First-principles data

At the DFT (r2SCAN) level, ZrGa3 (space group I4/mmm) shows a volume per atom of 17.2 Å3/atom. Measurements on it find a volume of 17.21 Å³/atom (diffraction).

At the VASP (PBE) level, NV⁻ in strained 3C-SiC (back-site Sn, ε = (0, +1, −1)%) shows a ZFS parameter D of 1427 MHz, a Fermi contact interaction for carbon-13 at C1 of 58.1 MHz and a ¹³C dipolar hyperfine coupling b at C1 of 21.7 MHz.